r²SCAN+rVV10 predicts that a (101̄1)-oriented surface of S (elemental sulfur) [#148] has a VBM depth below vacuum of 5.90 eV.

r²SCAN gives FeAgRbF₆ [#74] a shear modulus μ of 28 GPa and an elastic modulus (E) of 72 GPa.

r²SCAN gives PtMnSi [#189] a volume of 14.5 Å³ per atom.

r²SCAN+rVV10 gives Sc₂S₃ (discandium trisulfide) [#12] a volume of 21.0 Å³ per atom.

r²SCAN predicts that Ga₂Fe₂Mn₆VTi₆Si [#12] has a shear modulus μ of 86 GPa and an elastic modulus (E) of 203 GPa.

r²SCAN+rVV10 gives IrBi₂O₇ [#2] an E_f of -0.97 eV atom⁻¹.

HSE gives Bi₂AcNa₃Se₆ [#12] a theoretical energy band gap of 2.65 eV.

r²SCAN predicts that alpha-Rh₂As has an E_f of -0.53 eV atom⁻¹.

r²SCAN predicts that Pd3Ge2O5 [Cmmm] has a largest atomic magnetic moment of 0.21 μB, a net magnetization of 0.00 T, an abs(P(EF)) of 0.00 % and a ferromagnetic stabilization energy relative to the lowest competing magnetic order of -6 meV per magnetic atom.

r²SCAN gives MoGaCuO₅ [#29] a volume of 12.8 Å³ per atom.

r²SCAN gives the (11-26) surface of SrAlC2 [R-3m] (remark: perhaps lowered by a distortion) a surface energy per unit area of 0.79 J m⁻².

r²SCAN predicts that Mg₂Gd₂O₅ [#166] has a magnetic moment per atom of 0.00 μB/atom.

r²SCAN gives TiO₂ (titanium(IV) oxide) [#15] a volume of 14.0 Å³ per atom. When TiO2 (P42/mnm) is measured, the volume is 10.39 Å³/atom (diffraction).

r²SCAN+U predicts that Na3V5O12 [P-1] (element: Na) has an avg. E_bind per Na atom of 3.78 eV, an average potential vs. Na metal for complete Na removal of 3.78 V, a volume expansion on Na insertion, relative to the empty host of 5.6 %, a ΔE vs. competing phases (all Na extracted) of 99 meV atom⁻¹ and a largest strain induced by complete sodium deinsertion of 2.5 %.

r²SCAN predicts that Pt₂MoTi [#51] has a density ρ of 14.57 g/cm³, an energy above the lowest-energy combination of other phases of 38 meV atom⁻¹, an atomisation energy per atom of 6.12 eV atom⁻¹ and a density of states at the Fermi energy of 0.40 per eV per atom.

r²SCAN gives PdFe₄Mn₃ [#69] a bulk elastic modulus of 135 GPa.